Computed values

Q: What does r2SCAN+rVV10 give for Pb2SnCl6 (P212121)?
A: The volume is 25.8 Å³ per atom.

In the lab, VO(PO4) (Pnma) shows a volume of 11.87 Å³/atom (diffraction).
Q: What does DFT (r2SCAN) give for beta-VO(PO4)?
A: The volume is 11.9 Å³ per atom.

Q: What does r2SCAN+rVV10 give for Ba3ReN4I (P21/m)?
A: The volume is 23.6 Å³ per atom.

Task: estimate the r2SCAN+rVV10 result for TlTaI2Cl6 (P-1).
Answer: volume 30.1 Å³ per atom